Formula	Symmetry	System	Theory	Remark	Result	experiment
AgGaS2	-	(110) film, about 8 Å thick (on the ordered crystal's own axes), with Te for the outermost S	DFT (PBE)	-	electron affinity 3.87 eV	-
Ni₃Pt (110)	P4/mmm	5.6-Å-thick slab	DFT (PBEsol)	-	work function 5.27 eV	-
Ga2BAsSb2	Imm2	(100) surface, 5.9 Å film	SevenNet-0 (machine-learned potential)	-	surface energy 0.32 J/m2	-
FeI2	P-3m1	sheet, 3 layers	DFT-LDA	-	density of states within about 0.2 eV of the Fermi level 1.409 states/eV per atom; spin polarisation near the Fermi level -99.74 %; largest spin moment on one atom 3.415 μB	-
TiSi₄C₅	R3m	-	r2SCAN meta-GGA	-	lattice constant a 3.116 Å; lattice constant c 38.76 Å	-
GaIn₂PAs₂ (112̄0)	P3m1	4.2-Å-thick slab	DFT (PBE)	-	surface energy 0.34 J/m2	-
BST50	Amm2	-	AM05	-	volume 12.4 Å³/atom	-
PtIrGeSi	Pmn2₁	-	PW91	doubtful: it includes the strain energy of another functional's geometry	energy of formation -0.49 eV/atom	-
MoLiC₂	R3̄m	-	r2SCAN+rVV10	-	density of states within about 0.2 eV of the Fermi level 0.333 states/eV per atom; mean Fermi velocity 4.626 10⁵ m/s	-
zinc blende indium(III) phosphide (110)	-	10.5-Å-thick slab	DFT (PBE)	-	electron affinity 4.13 eV	electron affinity 4.4 eV ((110) face, derived from the photoelectric threshold)
magnesium silicide (110)	Fm3̄m	4.5-Å-thick slab	DFT (PBEsol)	-	mean distance to the nearest neighbour 2.677 Å; distance between the film's outermost nuclei 2.163 Å; shortest distance between two atoms 2.677 Å	-
titanium (001)	Fm3̄m	6.2-Å-thick slab	CHGNet 0.3.0 (machine-learned potential)	-	surface energy 0.79 J/m2	Ti (P63/mmc): mean surface energy 1.7 J/m²
Mg	Fm-3m	(311) surface, 8.1 Å film	r2SCAN meta-GGA	-	mean distance to the nearest neighbour 3.068 Å; distance between the film's outermost nuclei 6.445 Å; shortest distance between two atoms 3.059 Å	-
Al₂CuNi	P4/mmm	neutral antisite Cu on the Al sublattice, supercell size: 32 atoms, reference: pure elements	PW91	doubtful: it includes the strain energy of another functional's geometry	defect formation energy 0.43 eV	-
Hg₄Te₃Se	P4̄3m	neutral antisite Se on the Te sublattice, 32-atom host supercell	PBE0	-	calculated widest gap near the Fermi level 0.972 eV; calculated gap between filled and empty levels 0.972 eV	-
Ca₂SbCl	P3m1	-	PET-MAD-S 1.6 (machine-learned potential)	-	lowest optical phonon at the zone centre (negative if imaginary) 70.13 cm⁻¹	-
ZnCuNi₂	Fm3̄m	neutral Ni vacancy, supercell size: 32 atoms, reference: pure elements	BLYP	doubtful: it includes the strain energy of another functional's geometry	defect formation energy 0.33 eV	-
NbTaN (100)	P4/nmm	6.2-Å-thick slab	DFT (PBE)	doubtful: it includes the strain energy of another functional's geometry	surface energy 2.40 J/m2	-
Bi₂ZrSr (112̄0)	R3̄m	4.3-Å-thick slab	DFT (PBEsol)	-	ionization energy 4.18 eV	-
PtRu (112̄0)	P6̄m2	5.5-Å-thick slab	DFT (PBEsol)	-	work function 5.01 eV	-
PbBiBa₂O₆	C2/m	-	r2SCAN meta-GGA	-	mean distance from Bi to its 6 nearest neighbours 2.174 Å; mean distance from Pb to its 6 nearest neighbours 2.202 Å	-
GeTi3O8	C222	-	DFT (PBEsol)	-	lattice constant a 5.294 Å; lattice constant b 9.583 Å; lattice constant c 5.293 Å	-
SnAl₃ (100)	I4/mmm	10.6-Å-thick slab	DFT (PBE)	-	work function 3.95 eV	-
MoW₇	P4̄m2	neutral Mo vacancy, 32-atom supercell, Mo-rich conditions	DFT (PBEsol)	-	defect formation energy 3.85 eV	-